1. AlC$_2$Ta$_2$Ti (P3m1): GGA-PBEsol enthalpy of formation -0.73 eV/atom
2. GePbSe$_2$, two-dimensional structure: GGA-PBEsol (remark: doubtful) electron affinity χ 3.93 eV
3. CsCl-type CoTi (110) surface, 12.7-Å-thick slab: GGA-PBE density of states within about 0.2 eV of the Fermi energy 0.830 states/eV per atom, spin polarization around the Fermi energy 29.09 %, largest local magnetic moment (spin contribution) 0.884 Bohr magnetons
4. rutile VO2 (P42/mnm), (001) surface, 4.3 Å film: r²SCAN ionization potential (IP) 5.36 eV
5. Nb$_5$Te$_4$ (I4/m), neutral niobium interstitial, tellurium-rich, 27 atoms/cell: GGA-PBE (remark: doubtful: it includes the strain energy of another functional's geometry) formation enthalpy 4.74 eV
6. ordered GeS$_{0.5}$Se$_{0.5}$ (P2$_1$/m), two-dimensional structure, 1 ML: r²SCAN average electron effective mass 0.28 m0
7. La$_2$O$_3$ (C2/m), lanthanum-site barium, 25% Ba-doped, under -4.5% (11$\bar{2}$0) epitaxial strain: GGA-PBEsol calculated largest spacing between adjacent energy levels near the Fermi level 3.429 eV, calculated HOMO-LUMO energy gap ΔE$_{HL}$ 0.000 eV [measured: undoped La2O3 (P-3m1): band gap 5.5 eV (optical edge)]
8. ClKO$_3$ phase II (R3m): revPBE calculated largest spacing between adjacent energy levels near the Fermi level 5.084 eV, calculated HOMO-LUMO energy gap ΔE$_{HL}$ 5.084 eV [measured: ClKO3 (P21/m): band gap 8.0 eV (reflection and photoemission yield spectra)]
9. NaSbO2 (C2/c), (110) surface, 9.2 Å film: SCAN electron affinity χ 2.05 eV
10. Laves phase Bi$_2$Rb, rubidium-site potassium, 1 in every 8 substituted: revPBE+D3(BJ) (remark: doubtful) density of states within about 0.4 eV of the Fermi energy 0.419 states/eV per atom
11. Al$_3$Cu (111) surface (Pm$\bar{3}$m), 6.7-Å-thick slab: r²SCAN+rVV10 vacuum work function 4.19 eV
12. CuAu-ordered In$_{0.5}$Ga$_{0.5}$Sb (P$\bar{4}$m2), neutral antimony-on-gallium antisite, supercell size: 32 atoms: PBE0 net magnetic moment of the simulation cell (spin only) 0.000 Bohr magnetons, largest local magnetic moment (spin contribution) 0.000 Bohr magnetons
13. WMoN (R3m): PET-MAD-S 1.6 (machine-learned potential) cell volume per atom 12.0 A^3/atom
14. monoclinic HfO$_2$ (P2$_1$/c), neutral hafnium vacancy defect, supercell size: 24 atoms: GGA-PBE net magnetic moment of the simulation cell (spin only) 4 Bohr magnetons, largest local magnetic moment (spin contribution) 0.756 Bohr magnetons
15. Ge4Te3S (Pm-3m): GGA-PBEsol Debye temperature Θ$_D$ from the average sound velocity 312.6 K
16. PdNi (C2/m), (100) surface, 4.3 Å film: DFT-LDA magnetization M 0.56 μB/atom
17. ordered Mg$_{0.25}$Zn$_{0.75}$O (Cm), zinc-site gallium (site 1 of 3), doped at 1 in 12, biaxially strained by -2.4% in the (11$\bar{2}$0) plane: GGA-PBEsol substitution energy -0.10 eV
18. Cd$_2$MgSeTe$_2$ (11$\bar{2}$0) surface (P3m1), 9.1-Å-thick slab: GGA-PBEsol ionization potential (IP) 5.64 eV
19. PtSi$_2$Ti (Pmn2$_1$): GGA-PBEsol cell volume per atom 14.2 A^3/atom
20. CGeO$_8$Si$_2$ (P3): SevenNet-l3i5 (machine-learned potential) (remark: doubtful: the cell and its end members may not have kept one structure) energy of mixing ΔE$_{mix}$ (reference states: GeSiO$_4$ and CSiO$_4$, both in space group P321) -71.19 meV/atom
21. Hf$_2$CoAuSn$_2$ (R3m, no. 160): GGA-PBEsol hole effective mass (harmonic mean over directions) 0.454 m0, Hill shear modulus 69.25 GPa, Hill-averaged Young's modulus 178.1 GPa, C$_{11}$ 226.1 GPa, C$_{12}$ 99.40 GPa
22. ordered Mg$_{0.4}$Zn$_{0.6}$O (Imm2): GGA-PBE cell volume per atom 12.4 A^3/atom
23. HfTaS2Se2 (Pm), neutral S vacancy (next to 1 Hf and 2 Ta), 24-atom cell, from the pure elements: GGA-PBE (remark: doubtful: it includes the strain energy of another functional's geometry) formation enthalpy 2.92 eV
24. clinosafflorite (As$_2$Co), (001) face, 8.0-Å-thick slab: rVV10 (remark: doubtful: it includes the strain energy of another functional's geometry) specific surface energy 1.20 J/m2